Ca$_2$S$_8$Zr$_3$ (R$\bar{3}$m) / DFT (r2SCAN) / calculated band gap: 1.48 eV
Ba$_3$O$_9$Ti$_2$Zr (P$\bar{3}$m1) / hybrid DFT (HSE06) / calculated band gap: 3.63 eV
AlCuS$_2$ (P$\bar{4}$m2) / hybrid DFT (HSE06) / calculated band gap: 2.76 eV; vs lab value: AlCuS2 (I-42d): band gap 3.49 eV (300 K, optical)
TlScSe2 (R-3m) / r²SCAN+rVV10 / calculated band gap: 0.80 eV
Li$_2$PdSb (Fm$\bar{3}$m) / DFT (r2SCAN) / calculated band gap: 0.00 eV
Ba3AlSnF5 (R3m) / DFT (r2SCAN) / calculated band gap: 0.70 eV
Br$_6$In$_2$Zr (P4/mnc) / hybrid DFT (HSE06) / calculated band gap: 2.85 eV
GeIrLa (P4/nmm), no spin / r²SCAN+rVV10 / calculated band gap: 0.00 eV; vs lab value: GeIrLa (tI12 (LaPtSi), I41md): band gap 0 eV (a metal, no gap)
AuNbS$_2$ (P$\bar{6}$m2) / DFT (PBE) / calculated band gap: 0.00 eV
CuRh$_2$Se$_4$Tl (R3m) / hybrid DFT (HSE06) / calculated band gap: 0.23 eV
AgBr$_6$Cs$_2$Sb double perovskite (Fm$\bar{3}$m) / hybrid DFT (HSE06) / calculated band gap: 1.48 eV; vs lab value: band gap 1.64 eV (double perovskite, indirect)
Rh6PbAs4 (P-6m2) / DFT (r2SCAN) / calculated band gap: 0.00 eV